Computed values

ScBiO3 (R3c) by HSEsol => calculated smallest direct gap 4.322 eV
SrMg2N2 (P-3m1) by rev-vdW-DF2 => calculated smallest direct gap 1.724 eV
1T-hafnium diselenide (P-3m1) by HSE06@PBE => calculated smallest direct gap 2.271 eV [experiment: smallest direct gap = 2.02 eV (1T, reflectivity)]
ZnWO4 (C2/c) by HSE06@PBE => calculated smallest direct gap 5.035 eV
NaScSn2O6 (C2/m) by DFT (PBE) => calculated smallest direct gap 1.995 eV
ordered Ge0.2Si0.8 (Imma) by PW91 => calculated smallest direct gap 0.510 eV
Bi2SeTe2, two-dimensional crystal, -1% in-plane uniaxial strain perpendicular to the shortest lattice vector by DFT (PBE) => calculated smallest direct gap 1.199 eV
KNaAl2Te4 (I422) by GW (G0W0 from PBE) => calculated smallest direct gap 2.527 eV
Cu2InGaTe4 (I-4) by DFT (PBEsol) (remark: doubtful: the gap is so narrow that the bands may be crossed or inverted) => calculated smallest direct gap 0.129 eV [experiment: Cu2InGaTe4 (alloy, I-42d): band gap = 1.27 eV (film, optical absorption)]
ordered Si0.5Ge0.375Sn0.125 (Pm), ε_biax = +2% in the (001) plane, all other strains zero by RPBE => calculated smallest direct gap 0.197 eV
ZrTiN2O (Cm), 20 GPa by GLLB-SC => calculated smallest direct gap 2.856 eV
AlScSi2O7 (C2) by HSE06 hybrid DFT => calculated smallest direct gap 6.695 eV
GeSi2O6 (C2), +0.8% isotropic strain within the (100) plane by DFT (PBEsol) => calculated smallest direct gap 4.845 eV
ordered Cd0.5Hg0.5S (P3m1) by r2SCAN meta-GGA => calculated smallest direct gap 0.506 eV
WMoS3Se (P3m1), -0.5% biaxial strain in the (0001) plane by GFN1-xTB (tight binding) => calculated smallest direct gap 1.659 eV
B2 cesium chloride, ε_biax = +1% in the (111) plane, all other strains zero by GW (G0W0 from PBE) => calculated smallest direct gap 7.784 eV [experiment: unstrained CsCl (CsCl type, Pm-3m): band gap = 8.3 eV (mostly low-temperature values)]
Ba2ScTaO6 (Pmm2), -1% isotropic strain within the (010) plane by B3LYP => calculated smallest direct gap 2.857 eV [experiment: unstrained Ba2ScTaO6 (Fm-3m): band gap = 4.66 eV (powder, diffuse reflectance)]
K3Ta2NbO9 (P4/mmm) by AM05 => calculated smallest direct gap 2.234 eV
β-indium monoselenide (P6_3/mmc) by GW (G0W0 from PBE) => calculated smallest direct gap 0.927 eV [experiment: band gap = 1.34 eV (as the energy of the lowest free exciton, at 17 K, by optical absorption, on a single crystal)]
chalcopyrite silver aluminium selenide (I-42d) by DFT-LDA => calculated smallest direct gap 0.871 eV [experiment: band gap = 2.55 eV (chalcopyrite)]
cubic BaZrO3 (Pm-3m), -1% uniaxial strain along [111] by HSE06@PBE => calculated smallest direct gap 5.162 eV [experiment: unstrained BaZrO3 (cubic perovskite, Pm-3m): smallest direct gap = 4.86 eV (UV-visible transmittance)]
BaSrHfZrO6 (F-43m) by DFT (PBE) => calculated smallest direct gap 3.396 eV
Mg2CdZn2Se5 (Imm2) by DFT-LDA => calculated smallest direct gap 1.222 eV
HgIn2S4 (mercury indium sulfide) (I-4), 2 GPa by HSE06@PBE => calculated smallest direct gap 1.954 eV [experiment: HgIn2S4 (Fd-3m) at ambient pressure: smallest direct gap = 1.75 eV (optical reflection)]